Calculations on orthorhombic Mg4SiN4 [Pbca] with r2SCAN yield an atomic volume of 11.5 Å³ per atom.

Calculations on monoclinic BaRh2Ge2As4 [P2_1/c] with r2SCAN yield an atomic volume of 22.2 Å³ per atom.

Calculations on tetragonal Ti2ReO6 [P4_2/mnm] with r2SCAN yield a mass per unit volume of 6.60 g/cc, an energy above the lowest-energy combination of other phases of 103 meV atom⁻¹, a cohesion energy of 6.44 eV atom⁻¹ and a density of states at the Fermi level of 0.08 per eV per atom.

With r2SCAN, we obtain for the (010) facet of monoclinic RbBe(BF4)F2 [Pm] (remark: perhaps lowered by a distortion) an E_surf of 0.22 J m-2.

Calculations on orthorhombic GeSeS [Pmmn] with r²SCAN+rVV10 yield a formation energy per atom of -0.31 eV atom⁻¹.

With r2SCAN, we obtain for orthorhombic SrSnC [Cmcm] a magnetic moment of 0.00 μB per atom.

With r2SCAN, we obtain for Ta5B3 [Cmcm] a magnetic moment of 0.00 μB per atom.

With r2SCAN, we obtain for hexagonal YSc4N5 [P6_3/mmc] a calculated band gap of 0.90 eV.

With r2SCAN, we obtain for orthorhombic MoCoPt2 [Pmma] an atomic volume of 14.3 Å³ per atom.

Calculations on Si3S7 [P-1] with r²SCAN+rVV10 yield an atomic volume of 24.9 Å³ per atom.

With r2SCAN, we obtain for triclinic CuHfVO5 [P-1] a formation energy per atom of -2.58 eV atom⁻¹.

Calculations on tetragonal CrMnAsF [P4/nmm] with PET-OMat, harmonic, on a structure that the potential relaxed and DFT didn't yield a lowest zone-center optical phonon frequency (MLIP, imaginary shown as negative) of 19 cm^-1, a MLIP highest zone-center phonon frequency without the non-analytical correction of 414 cm^-1, a lowest phonon frequency at cell-doubling wavevectors from a machine-learning potential (negative if imaginary) of -65 cm^-1, a wavenumber of the largest imaginary mode from a machine-learned force field (written as negative, 0 if absent) of -65 cm^-1 and a maximum phonon frequency (machine-learning potential) of 415 cm^-1.

With r2SCAN, we obtain for LiIn2RuO6 [R3] a magnetic moment of 0.00 μB per atom.

With r²SCAN+rVV10, we obtain for the (10-12) surface of ScZrS2 [P63/mmc] a vacuum work function of 3.33 eV.

Calculations on the (010) facet of monoclinic Ca2AlOsO6 [P2_1/c] with r2SCAN yield an E_surf of 1.63 J m-2.

Calculations on the (111) facet of tetragonal Fe4Co3Ni [P4/mmm] with r2SCAN yield an E_surf of 2.68 J m-2.

With r2SCAN, we obtain for CrAuAl2 [P-1] a formation energy per atom of -0.21 eV atom⁻¹.

With r2SCAN, we obtain for Ti2SiO6 [P2] a mass per unit volume of 3.32 g/cc, an energy above the lowest-energy combination of other phases of 51 meV atom⁻¹ and a cohesion energy of 6.63 eV atom⁻¹.

With r2SCAN, we obtain for InAlSn [P-3m1] an atomic volume of 23.5 Å³ per atom.

Calculations on SrLa2CoO6 [Pna21] with r²SCAN+U yield a mass per unit volume of 5.41 g/cc and an energy above the lowest-energy combination of other phases of 30 meV atom⁻¹.

With r²SCAN+rVV10, we obtain for monoclinic CoPtGa2Te6 [P2_1/m] an atomic volume of 27.6 Å³ per atom.

Calculations on NiTa2NbN4 [Pnnm] with r2SCAN yield a mass per unit volume of 11.49 g/cc, an energy above the lowest-energy combination of other phases of 234 meV atom⁻¹, a cohesion energy of 6.68 eV atom⁻¹ and a density of states at the Fermi level of 0.35 per eV per atom.

Calculations on tetragonal WBO4 [I4_1/a] with r²SCAN+U yield a magnetic moment of 0.00 μB per atom.

With the RPA on formation and cohesion (on r²SCAN's orbitals), we obtain for hexagonal ScAl2B6 [P6/mmm] an atomisation energy per atom within the random phase approximation (RPA) of 5.22 eV atom⁻¹ and a ΔE_f^RPA of -0.33 eV atom⁻¹.

Experimentally, HfO2 (P21/c) has a volume of 11.53 Å³/atom (diffraction). Calculations on orthorhombic HfO2 [Pbcn] (no spin) with r²SCAN+rVV10 yield an atomic volume of 12.1 Å³ per atom.

With r2SCAN, we obtain for Sc4InN5 [C2/m] a mass per unit volume of 5.21 g/cc, an energy above the lowest-energy combination of other phases of 58 meV atom⁻¹ and a cohesion energy of 5.95 eV atom⁻¹.

Calculations on Al3C2 [P-3m1] with r2SCAN yield a formation energy per atom of -0.17 eV atom⁻¹.

With HSE06, we obtain for Li3AlSiO4(CO3) [P-1] a magnetic moment of 0.00 μB per atom.

With r²SCAN+rVV10, we obtain for SnB6Se8 [P-3m1] an atomic volume of 18.1 Å³ per atom.

With r²SCAN with spin-orbit coupling in second variation, we obtain for rhombohedral ThHf2Fe9 [R3m] a r2SCAN orbital moment on the atom with the largest magnetic moment of -0.011 μB.

With r2SCAN, we obtain for triclinic La2Rh3C2 [P1] a mass per unit volume of 8.62 g/cc, an energy above the lowest-energy combination of other phases of 56 meV atom⁻¹, a cohesion energy of 6.15 eV atom⁻¹ and a density of states at the Fermi level of 0.27 per eV per atom.

Calculations on NiFeHTeO6 [P21] with r²SCANh yield an atomic volume of 9.8 Å³ per atom.